Computed values

1. Nb5B6 (Cmmm): r2SCAN mean CLTE (100 K) 1.7 ×10⁻⁶ K⁻¹, mean CLTE (200 K) 3.9 ×10⁻⁶ K⁻¹, mean CLTE (300 K) 5.2 ×10⁻⁶ K⁻¹, mean CLTE (400 K) 6.0 ×10⁻⁶ K⁻¹, mean CLTE (500 K) 6.4 ×10⁻⁶ K⁻¹, mean CLTE (700 K) 6.8 ×10⁻⁶ K⁻¹
2. antifluorite Mg2Ge (Fm-3m): r2SCAN mean CLTE (1000 K) 16.0 ×10⁻⁶ K⁻¹
3. alpha-B (R-3m): r2SCAN mean CLTE (1000 K) 7.6 ×10⁻⁶ K⁻¹, mean CLTE (1300 K) 7.9 ×10⁻⁶ K⁻¹
4. ZnInGaO4 (zinc indium gallium oxide) (R3m): r2SCAN mean CLTE (100 K) 1.5 ×10⁻⁶ K⁻¹, mean CLTE (200 K) 4.4 ×10⁻⁶ K⁻¹, mean CLTE (300 K) 6.0 ×10⁻⁶ K⁻¹, mean CLTE (400 K) 6.8 ×10⁻⁶ K⁻¹, mean CLTE (500 K) 7.3 ×10⁻⁶ K⁻¹, mean CLTE (700 K) 7.7 ×10⁻⁶ K⁻¹
5. Y2(CO3)3 (I213): r2SCAN mean CLTE (1000 K) 6.2 ×10⁻⁶ K⁻¹, mean CLTE (1300 K) 6.4 ×10⁻⁶ K⁻¹
6. MgZnO2 (Pmc21): r2SCAN mean CLTE (1000 K) 7.1 ×10⁻⁶ K⁻¹, mean CLTE (1300 K) 7.2 ×10⁻⁶ K⁻¹
7. GaAl7O12 (R-3): r2SCAN mean CLTE (1000 K) 8.5 ×10⁻⁶ K⁻¹, mean CLTE (1300 K) 8.6 ×10⁻⁶ K⁻¹
8. beta-MoGe2 (I4/mmm): r2SCAN mean CLTE (100 K) 5.7 ×10⁻⁶ K⁻¹, mean CLTE (200 K) 8.6 ×10⁻⁶ K⁻¹, mean CLTE (300 K) 9.4 ×10⁻⁶ K⁻¹, mean CLTE (400 K) 9.7 ×10⁻⁶ K⁻¹, mean CLTE (500 K) 9.9 ×10⁻⁶ K⁻¹, mean CLTE (700 K) 10.1 ×10⁻⁶ K⁻¹
9. Fe2MnAl intermetallic (I4mm): r2SCAN mean CLTE (100 K) 6.8 ×10⁻⁶ K⁻¹, mean CLTE (200 K) 11.3 ×10⁻⁶ K⁻¹, mean CLTE (300 K) 12.8 ×10⁻⁶ K⁻¹, mean CLTE (400 K) 13.3 ×10⁻⁶ K⁻¹, mean CLTE (500 K) 13.6 ×10⁻⁶ K⁻¹, mean CLTE (700 K) 13.9 ×10⁻⁶ K⁻¹
10. AlB2-type MnB2 (P6/mmm): r2SCAN mean CLTE (1000 K) 11.1 ×10⁻⁶ K⁻¹
11. Ba3Nb2O7 (barium niobium oxide) (I4/mmm): r2SCAN mean CLTE (1000 K) 10.4 ×10⁻⁶ K⁻¹, mean CLTE (1300 K) 10.5 ×10⁻⁶ K⁻¹
12. AgAlTe2 (I-42d): r2SCAN+rVV10 mean CLTE (100 K) 3.5 ×10⁻⁶ K⁻¹, mean CLTE (200 K) 5.9 ×10⁻⁶ K⁻¹, mean CLTE (300 K) 6.6 ×10⁻⁶ K⁻¹, mean CLTE (400 K) 6.9 ×10⁻⁶ K⁻¹, mean CLTE (500 K) 7.1 ×10⁻⁶ K⁻¹, mean CLTE (700 K) 7.2 ×10⁻⁶ K⁻¹
13. MoO3-II: r2SCAN+rVV10 mean CLTE (100 K) 10.9 ×10⁻⁶ K⁻¹, mean CLTE (200 K) 14.8 ×10⁻⁶ K⁻¹, mean CLTE (300 K) 16.1 ×10⁻⁶ K⁻¹, mean CLTE (400 K) 16.6 ×10⁻⁶ K⁻¹
14. La3YO6 (lanthanum yttrium oxide) (R-3): r2SCAN mean CLTE (100 K) 3.1 ×10⁻⁶ K⁻¹, mean CLTE (200 K) 6.2 ×10⁻⁶ K⁻¹, mean CLTE (300 K) 7.4 ×10⁻⁶ K⁻¹, mean CLTE (400 K) 7.9 ×10⁻⁶ K⁻¹, mean CLTE (500 K) 8.2 ×10⁻⁶ K⁻¹, mean CLTE (700 K) 8.4 ×10⁻⁶ K⁻¹
15. wurtzite BP (P63mc): r2SCAN mean CLTE (100 K) 0.3 ×10⁻⁶ K⁻¹, mean CLTE (200 K) 1.7 ×10⁻⁶ K⁻¹, mean CLTE (300 K) 3.1 ×10⁻⁶ K⁻¹, mean CLTE (400 K) 4.1 ×10⁻⁶ K⁻¹, mean CLTE (500 K) 4.8 ×10⁻⁶ K⁻¹, mean CLTE (700 K) 5.4 ×10⁻⁶ K⁻¹ [measured: BP (F-43m): linear thermal expansion coefficient 2.9 10⁻⁶/K (293 K)]
16. HfCuSiAs (P4/nmm): r2SCAN mean CLTE (1000 K) 11.6 ×10⁻⁶ K⁻¹, mean CLTE (1300 K) 11.7 ×10⁻⁶ K⁻¹
17. double perovskite Ca3TeO6: r2SCAN mean CLTE (1000 K) 11.0 ×10⁻⁶ K⁻¹, mean CLTE (1300 K) 11.1 ×10⁻⁶ K⁻¹
18. CuAu-ordered CuInS2 (P-4m2): r2SCAN mean CLTE (100 K) 4.0 ×10⁻⁶ K⁻¹, mean CLTE (200 K) 7.8 ×10⁻⁶ K⁻¹, mean CLTE (300 K) 9.0 ×10⁻⁶ K⁻¹, mean CLTE (400 K) 9.5 ×10⁻⁶ K⁻¹, mean CLTE (500 K) 9.7 ×10⁻⁶ K⁻¹, mean CLTE (700 K) 9.9 ×10⁻⁶ K⁻¹
19. rock-salt TiC (Fm-3m): r2SCAN mean CLTE (100 K) 1.4 ×10⁻⁶ K⁻¹, mean CLTE (200 K) 4.2 ×10⁻⁶ K⁻¹, mean CLTE (300 K) 5.9 ×10⁻⁶ K⁻¹, mean CLTE (400 K) 6.8 ×10⁻⁶ K⁻¹, mean CLTE (500 K) 7.3 ×10⁻⁶ K⁻¹, mean CLTE (700 K) 7.8 ×10⁻⁶ K⁻¹ [measured: linear thermal expansion coefficient 7.2 10⁻⁶/K (nominal average value)]
20. Ga4As3P (P-43m): r2SCAN mean CLTE (100 K) 2.6 ×10⁻⁶ K⁻¹, mean CLTE (200 K) 5.4 ×10⁻⁶ K⁻¹, mean CLTE (300 K) 6.3 ×10⁻⁶ K⁻¹, mean CLTE (400 K) 6.6 ×10⁻⁶ K⁻¹, mean CLTE (500 K) 6.8 ×10⁻⁶ K⁻¹, mean CLTE (700 K) 7.0 ×10⁻⁶ K⁻¹
21. α-TeO2 (P41212): r2SCAN mean CLTE (100 K) 9.9 ×10⁻⁶ K⁻¹, mean CLTE (200 K) 14.1 ×10⁻⁶ K⁻¹, mean CLTE (300 K) 15.4 ×10⁻⁶ K⁻¹, mean CLTE (400 K) 15.9 ×10⁻⁶ K⁻¹, mean CLTE (500 K) 16.2 ×10⁻⁶ K⁻¹, mean CLTE (700 K) 16.4 ×10⁻⁶ K⁻¹ [measured: linear thermal expansion coefficient 5.5 10⁻⁶/K (paratellurite, single crystal, along c, 293 K)]
22. M-type LuTaO4: r2SCAN mean CLTE (1000 K) 8.9 ×10⁻⁶ K⁻¹
23. 2H-WSe2: r2SCAN+rVV10 mean CLTE (100 K) 5.4 ×10⁻⁶ K⁻¹, mean CLTE (200 K) 7.1 ×10⁻⁶ K⁻¹, mean CLTE (300 K) 7.6 ×10⁻⁶ K⁻¹, mean CLTE (400 K) 7.8 ×10⁻⁶ K⁻¹, mean CLTE (500 K) 7.8 ×10⁻⁶ K⁻¹, mean CLTE (700 K) 7.9 ×10⁻⁶ K⁻¹ [measured: WSe2 (hexagonal layered, P63/mmc): linear thermal expansion coefficient 3.5 10⁻⁶/K (monolayer, film, in the basal plane, 291 to 837 K, 4D-STEM nanobeam electron diffraction)]
24. CaFe2O4-type SrIn2O4: r2SCAN mean CLTE (1000 K) 10.9 ×10⁻⁶ K⁻¹, mean CLTE (1300 K) 11.0 ×10⁻⁶ K⁻¹